Calculated properties

When W<sub>3</sub>Ru (space group Fm-3m) is calculated with DFT (PBEsol), the volume is 15 Å3/atom.
When Ga<sub>3</sub>In<sub>2</sub>As<sub>4</sub>Sb (space group Imm2) is calculated with SOGGA11, the volume is 26 Å3/atom.
In experiments on Ba2H3Br (P-3m1), the volume is 21.56 Å³/atom (diffraction). We ran SevenNet-0 (machine-learned potential) on Ba<sub>2</sub>H<sub>3</sub>Br (space group P-3m1) and found that its volume is 22 Å3/atom.
When Ta2MoAu (space group Fm-3m) is calculated with r2SCAN+SOC, the volume is 17 Å3/atom.
When Ta<sub>3</sub>Mo<sub>5</sub> (space group Im-3m) is calculated with DFT (PBEsol), the volume is 16 Å3/atom.
We ran DFT (PBEsol) on Cd<sub>3</sub>TeS<sub>2</sub> (space group C2) and found that its volume is 24 Å3/atom.
We ran r2SCAN+rVV10 on TiCuB (space group P-3m1) and found that its volume is 11 Å3/atom.
When NbMoSe<sub>3</sub>Te (space group P3m1) (-3% (0001) biaxial strain) is calculated with r2SCAN+D3(BJ), the volume is 21 Å3/atom.
When GaIn<sub>3</sub>PAs<sub>3</sub> (space group Pmm2) is calculated with hybrid DFT (HSE06), the volume is 26 Å3/atom.
When W4S5Se3 (space group P3m1) (at 0.5 GPa) is calculated with r2SCAN+D3(BJ), the volume is 19 Å3/atom.
When SrAg<sub>2</sub>GaSn (space group Imm2) is calculated with hybrid DFT (HSE06), the volume is 24 Å3/atom.
We ran SCAN+rVV10 on WMo<sub>2</sub>Se<sub>2</sub>Te<sub>4</sub> (space group P3m1) (-2% (0001) biaxial strain) and found that its volume is 24 Å3/atom.
When NiCuIn4 (space group P4/mmm) (at 6 GPa) is calculated with DFT-LDA, the volume is 18 Å3/atom.
When Ca<sub>2</sub>ScTaO<sub>6</sub> (space group P4/mmm) is calculated with DFT (r2SCAN), the volume is 13 Å3/atom.
When RhPt<sub>5</sub> (space group C2/m) (uniaxially strained by +3.6% along [100]) is calculated with HSEsol, the volume is 15 Å3/atom.
We ran LAK on ordered K<sub>1.5</sub>Rb<sub>0.5</sub>S (space group P-4m2) (P = 0.5 GPa) and found that its volume is 34 Å3/atom.